Simulation summary

At the PBEsol level, ordered Ga₀.₇₅Al₀.₂₅N (#156) (under biaxial strain of +2% in the (0001) plane) shows a mean atomic volume of 11 Å^3/atom. At the MACE-MPA-0 (machine-learned potential) level, TiNbCl6 (Fm-3m) (at 1 GPa) shows a mean atomic volume of 29 Å^3/atom. According to CHGNet 0.3.0 (machine-learned potential), AlGa₂N₃ (#71) (uniaxial strain ∥ [001]: +1%) has a mean atomic volume of 9 Å^3/atom. At the PBEsol level, TaW (#65) shows a mean atomic volume of 16 Å^3/atom. According to PBE, ordered Sn₀.₅Ge₀.₂₅Si₀.₂₅ (#156) (at 4.5 gigapascals) has a mean atomic volume of 27 Å^3/atom. According to PBEsol, AsGa₃PSb (#44) (uniaxial strain ∥ [001]: +1.2%) has a mean atomic volume of 24 Å^3/atom. Experiment gives Cs2SnCl6 (Fm-3m) a volume of 30.77 Å³/atom (diffraction). According to AM05, vacancy-ordered double perovskite cesium chlorostannate has a mean atomic volume of 34 Å^3/atom. According to r²SCAN+rVV10, Rh₂Si₂Th (#139) (under biaxial strain of +2.4% in the (100) plane) has a mean atomic volume of 17 Å^3/atom. According to PBEsol, KPtS6I (P312) (+0.75% biaxial strain in the (10-10) plane) has a mean atomic volume of 27 Å^3/atom. According to PBE, CsI₆RbSn (#216) has a mean atomic volume of 48 Å^3/atom. According to PBEsol, Si₄TaTi₂Zr (#25) (at 12 gigapascals) has a mean atomic volume of 14 Å^3/atom. At the MACE-MPA-0 (machine-learned potential) level, Cu3PTe4 (I-42m) (+2% biaxial strain in the (100) plane) shows a mean atomic volume of 27 Å^3/atom. According to PET-OMat-S (machine-learned potential), C₂MoSi (#115) (under biaxial strain of +2% in the (001) plane) has a mean atomic volume of 12 Å^3/atom. Experiment gives Rb2KInF6 (Fm-3m) a volume of 18.78 Å³/atom (298 K, diffraction). According to r2SCAN, Rb2KInF6 (Fm-3m) has a mean atomic volume of 19 Å^3/atom. In experiments on ZnS (R3m), the volume is 19.85 Å³/atom (15-layer polytype, diffraction). At the PBEsol level, 15R-zinc monosulfide shows a mean atomic volume of 19 Å^3/atom. At the r2SCAN level, CoRuSi₄ (#166) (at 5 gigapascals) shows a mean atomic volume of 13 Å^3/atom.